Computed values

Experiment gives unstrained ZnTiO3 (R-3) a band gap of 3.1 eV. According to TPSSh, LiNbO3-type ZnTiO3 in R3c (-4.5% uniaxial strain along [0001], other dimensions held) has a theoretical band gap of 3.97 eV.

At the HSE06 level, rhombohedral YInH6 in R-3m shows a theoretical band gap of 0.00 eV.

According to HSEsol, tetragonal MoMnFeAl in P4mm (+2.4% biaxial strain in the (100) plane) has a theoretical band gap of 0.00 eV.

According to PBEsol+DMFT, tetragonal Hf2Ti2AsSb in I4mm has a theoretical band gap of 0.00 eV.

According to TPSS, MnAu2 in I4/mmm has a theoretical band gap of 0.00 eV.

According to vdW-DF3-opt2, Pb3Sn3S4Se2 in P3m1 (+2% uniaxial strain along [0001], other dimensions held) has a theoretical band gap of 0.36 eV.

According to PBEsol, monoclinic MoIn in P21/m has a theoretical band gap of 0.00 eV.

According to PBEsol, orthorhombic B4P2AsSb in Amm2 (at 2.5 GPa) has a theoretical band gap of 0.49 eV.

At the rVV10 level, monoclinic PtTeI2 in P21/m shows a theoretical band gap of 0.34 eV.

According to evGW0@r2SCAN, AlB2P2As in I-4m2 (+1% biaxial strain in the (001) plane) has a theoretical band gap of 1.59 eV.

At the HSE06 level, monoclinic Ba2SrPbTe2S2 in P2/m shows a theoretical band gap of 2.73 eV.

At the HSE06 level, monoclinic NaLiH4O2BrI in Pm (at 4 GPa) shows a theoretical band gap of 5.25 eV.

At the optB88-vdW level, monoclinic Y4Hf3ZrPb4 in C2/m shows a theoretical band gap of 0.00 eV.

According to HSE06, cubic Ca2AuBi in Fm-3m has a theoretical band gap of 0.00 eV.

According to PBEsol, tetragonal CaRuGa2 in P4/mmm has a theoretical band gap of 0.00 eV.

At the HSE06 level, monoclinic Na2YBiTe3Se in Pm (+2% biaxial strain in the (010) plane) shows a theoretical band gap of 2.12 eV.

According to DD-RSH-CAM, Li2CdI4 in P-42m has a theoretical band gap of 4.93 eV.

At the rVV10 level, orthorhombic FeI4 in Cmmm shows a theoretical band gap of 0.00 eV.

At the AK13 level, layered hexagonal MgMoN2 (-1.5% biaxial strain in the (10-10) plane) shows a theoretical band gap of 0.83 eV.

At the HSE06+D3(BJ) level, trigonal Sn2TiS2Se4 in P-3m1 (+1.5% biaxial strain in the (0001) plane) shows a theoretical band gap of 0.75 eV.

According to N12-SX, Ca3Mg3Zn2 in P-62m has a theoretical band gap of 0.00 eV.

At the HSE12s level, tetragonal Sr4GeS5 in I4 (at 1 GPa) shows a theoretical band gap of 3.04 eV.

Experimentally, unstrained YOF (R-3m) has a band gap of 7.2 eV (powder). At the PBEsol+SOC level, cubic YOF (yttrium oxyfluoride) in F-43m (on the lattice of LaOF) shows a theoretical band gap of 4.60 eV.

At the QSGW level, tetragonal Al3P2Sb in I-4m2 (+2% uniaxial strain along [001]) shows a theoretical band gap of 1.73 eV.

According to GLLB-SC, monoclinic Y2C3N6 in C2/m (-3% biaxial strain in the (001) plane) has a theoretical band gap of 4.79 eV.

At the PBEsol0 level, tetragonal Cs2Sr2AsSb in P4mm shows a theoretical band gap of 2.28 eV.

According to HSE06, triclinic BaCu2TiO3Se in P1 has a theoretical band gap of 3.15 eV.

According to HSEsol, trigonal MgCdZnO3 in P-3m1 (-2% uniaxial strain along [0001]) has a theoretical band gap of 2.65 eV.

In experiments on Ga3AlN4 (alloy, P63mc), the band gap is 3.95 eV (film, 106 nm, 300 K, spectroscopic ellipsometry). According to HSE03, rhombohedral Ga3AlN4 in R-3m has a theoretical band gap of 2.39 eV.

According to WC, Ni2AuGa in P4/mmm (-1.2% biaxial strain in the (001) plane) has a theoretical band gap of 0.00 eV.

According to revPBE0, TiNH in F-43m has a theoretical band gap of 1.99 eV.

At the HSE06 level, K4SeTe in R-3m shows a theoretical band gap of 2.78 eV.